DFT results

At the HSE06 level, Si₄W₃ (space group I4/mmm) shows a volume of 14 Å³ per atom.
At the HSE06 level, ordered CaIn₀.₅Ga₀.₅N (space group P4mm) (at 3 GPa) shows a volume of 17 Å³ per atom.
According to HSE06, Br₂Cl₄Cs₂Mo (space group I4/mmm) has a volume of 35 Å³ per atom.
At the PBEsol level, α-Al₄C₄Si (+0.75% uniaxial strain along [11-20]) shows a volume of 11 Å³ per atom. When unstrained Al4C4Si (P63mc) is measured, the volume is 11.20 Å³/atom (298 K, diffraction).
According to HSEsol, Al₃As₂Sb (space group I4̄m2) (at 2 GPa) has a volume of 24 Å³ per atom.
At the r²SCAN level, GaGeMn (space group P4/nmm) (-1.2% biaxial strain in the (100) plane) shows a volume of 16 Å³ per atom.
At the r²SCAN level, SnSi7C8 (space group P-4m2) shows a volume of 11 Å³ per atom.
At the PET-OMat-S (machine-learned potential) level, CGaMo₂ MAX phase (-1% uniaxial strain along [1-100]) shows a volume of 13 Å³ per atom.
At the PBEsol level, InAl3Bi4 (space group P3m1) shows a volume of 33 Å³ per atom.
At the LDA level, Ta₂W₃ (space group R3̄m) shows a volume of 16 Å³ per atom.
According to TM, ScTe (space group P6₃/mmc) has a volume of 25 Å³ per atom. Measurements on it find a volume of 24.71 Å³/atom (293 K, diffraction).
According to SevenNet-l3i5 (machine-learned potential), RuIr5 (space group Cmmm) (+2% biaxial strain in the (001) plane) has a volume of 15 Å³ per atom.
According to PET-OMat-S (machine-learned potential), SrAu4Sb (space group F-43m) has a volume of 22 Å³ per atom.
According to SevenNet-0 (machine-learned potential), AlMn (space group Pm3̄m) has a volume of 13 Å³ per atom.
At the PET-OMAD-S (machine-learned potential) level, CN₂Ta₃Zr₃ (space group P3m1) shows a volume of 15 Å³ per atom.
At the SevenNet-0 (machine-learned potential) level, N₂NbTi (space group Pmc2₁) shows a volume of 11 Å³ per atom.
At the PBEsol level, Mg₃NiRh₂ (space group Cmmm) shows a volume of 14 Å³ per atom.
According to r²SCAN, AgAlPd₂ (space group P4/mmm) has a volume of 15 Å³ per atom.
At the PBEsol level, C₂Hf₆O (space group P3̄1m) shows a volume of 15 Å³ per atom.
According to PBEsol, CaO2 (space group Pa-3) has a volume of 13 Å³ per atom.
According to GFN1-xTB (tight binding), 3C-SiC (space group F-43m) (-0.5% biaxial strain in the (111) plane) has a volume of 11 Å³ per atom. Measurements on unstrained SiC (F-43m) find a volume of 10.35 Å³/atom (diffraction).
At the PET-OMAD-S (machine-learned potential) level, CdO (space group Fm-3m) (+1.6% biaxial strain in the (001) plane) shows a volume of 13 Å³ per atom. When unstrained CdO (Fm-3m) is measured, the volume is 12.94 Å³/atom (diffraction).
At the PBEsol level, ordered Mg₀.₅Zn₀.₅O (space group P4/mmm) (3 + 3 superlattice) shows a volume of 10 Å³ per atom.
According to vdW-DF-cx, Hf₂NiRh (space group P4/mmm) has a volume of 16 Å³ per atom.
According to HSE06, TiGaSi (space group Cmcm) (+1.2% biaxial strain in the (001) plane) has a volume of 15 Å³ per atom.
According to HSE06, HgSn2ZnS4 (space group C2/m) has a volume of 23 Å³ per atom.
At the HSE06 level, Ag₂PbS₃ (space group Cmc2₁) shows a volume of 26 Å³ per atom.
At the LDA level, rock-salt InN (space group Fm-3m) (-0.5% uniaxial strain along [111]) shows a volume of 12 Å³ per atom. Experiment gives unstrained InN (P63mc) a volume of 15.39 Å³/atom (diffraction).
According to rVV10, BiLiS (space group P2₁/m) has a volume of 25 Å³ per atom.
At the r²SCAN level, Al₄Cu₂Pt (space group Cmmm) shows a volume of 15 Å³ per atom.
According to r²SCAN, AgHg2InSeS3 (space group Cm) has a volume of 26 Å³ per atom.
According to SevenNet-l3i5+D3(BJ) (machine-learned potential), AgCd2InS4 (space group I-42m) (at 1.5 GPa) has a volume of 24 Å³ per atom.